At the GGA-PBEsol level, shandite Co3Sn2S2 shows an average DOS within approximately ±0.2 eV of the Fermi level of 0.530 states/eV per atom, a spin polarization around the Fermi energy of 28.64 % and a largest on-site spin moment of 0.315 μB. When it is measured, the ordered moment is 0.269 μB (rhombohedral shandite-type kagome, for Co, 2 K, neutron powder diffraction). At the WC level, hexagonal AgAl3 (No. 194) shows an average DOS within approximately ±0.2 eV of the Fermi level of 0.446 states/eV per atom. At the LDA level, tetragonal Pd2CuAl (No. 123) shows an average DOS within approximately ±0.2 eV of the Fermi level of 0.172 states/eV per atom and an average Fermi velocity of 7.099 10⁵ m/s. At the LDA level, tetragonal CaMn2P2 (No. 139) (+0.5% isotropic strain within the (001) plane) shows an average DOS within approximately ±0.2 eV of the Fermi level of 0.790 states/eV per atom, a spin polarization around the Fermi energy of -26.62 % and a largest on-site spin moment of 0.849 μB. When unstrained CaMn2P2 (P-3m1) is measured, the ordered moment is 4.2 μB (single crystal, for Mn, 6 K, single-crystal neutron diffraction). According to r²SCAN+SOC, orthorhombic YIrGe2 (No. 63) (at 3 GPa) has an average DOS within approximately ±0.2 eV of the Fermi level of 0.393 states/eV per atom. At the mBEEF level, tetragonal TiRh (No. 123) ([100]–[001] shear strain: +3%) shows an average DOS within approximately ±0.2 eV of the Fermi level of 1.073 states/eV per atom, an average Fermi velocity of 3.736 10⁵ m/s, an E_strained − E_unstrained of 1.871 meV/atom and a stress in shear of 1.476 GPa. At the LDA level, tetragonal WOs2Ni (No. 123) (at the lattice parameters of WFe2Ni) shows an average DOS within approximately ±0.2 eV of the Fermi level of 0.392 states/eV per atom, an average Fermi velocity of 6.784 10⁵ m/s and a largest on-site spin moment of 0.000 μB. According to GGA-PBEsol, cubic Cr3Ir (No. 223) (remark: doubtful: the average over energy may be far from the value at the Fermi level itself, and can even change the other way) has an average DOS within approximately ±0.2 eV of the Fermi level of 1.465 states/eV per atom. According to GGA-PBEsol, orthorhombic Mn3Cu (No. 59) (uniaxial strain ε = -0.75% along [001]) (remark: doubtful) has an average DOS within approximately ±0.2 eV of the Fermi level of 1.054 states/eV per atom, a spin polarization around the Fermi energy of 15.59 %, a largest on-site spin moment of 1.095 μB, an E_strained − E_unstrained of 2.514 meV/atom and a longitudinal stress in uniaxial tension (+) or compression (−) of -4.388 GPa. According to LDA (VWN), tetragonal Sc3CoPt2 (No. 123) (at 12 GPa) has an average DOS within approximately ±0.2 eV of the Fermi level of 0.649 states/eV per atom and a spin polarization around the Fermi energy of -2.60 %. According to GGA-PBEsol, CoNi3 (I4/mmm) (on the lattice of PtNi3) has an average DOS within approximately ±0.2 eV of the Fermi level of 1.542 states/eV per atom, a spin polarization around the Fermi energy of -77.24 %, a Hill shear modulus of 78.05 GPa, a modulus of elasticity (Hill average) of 194.3 GPa, an elastic stiffness coefficient c11 of 195.6 GPa and an elastic stiffness coefficient c12 of 91.22 GPa. At the r²SCAN+rVV10 level, hexagonal Ge3Sn2C3 (No. 187) shows an average DOS within approximately ±0.2 eV of the Fermi level of 0.333 states/eV per atom. According to GGA-PBEsol, orthorhombic Ba4Ga3Si (No. 25) has an average DOS within approximately ±0.2 eV of the Fermi level of 1.063 states/eV per atom. According to SCAN, Ti4SnC2Se (P-6m2) has an average DOS within approximately ±0.2 eV of the Fermi level of 0.427 states/eV per atom. At the r²SCAN level, orthorhombic SrAg3 (No. 59) shows an average DOS within approximately ±0.2 eV of the Fermi level of 0.356 states/eV per atom and an E − E(R-3m) of -0.74 meV/atom. According to mBEEF, cubic TiCo5 (No. 216) (remark: doubtful) has an average DOS within approximately ±0.2 eV of the Fermi level of 0.962 states/eV per atom, a spin polarization around the Fermi energy of -63.13 % and a largest on-site spin moment of 1.880 μB.